Ca2Ir3Al9 (Cmcm): theory against experiment

Volume. Calculations give 16.85 Å³/atom with r²SCAN. Experiment gives 16.87 Å³/atom (293 K, diffraction).